Calculated properties

Compound, Symmetry, Case, Method, Remark, Result, lab value
InSbSeTe2, -, 2D sheet, HSE03, doubtful, ionization potential 5.21 eV, -
trigonal Te, P3121, -, DFT (PBE), -, volume 35.1 Å³/atom, volume = 33.94 Å³/atom (diffraction)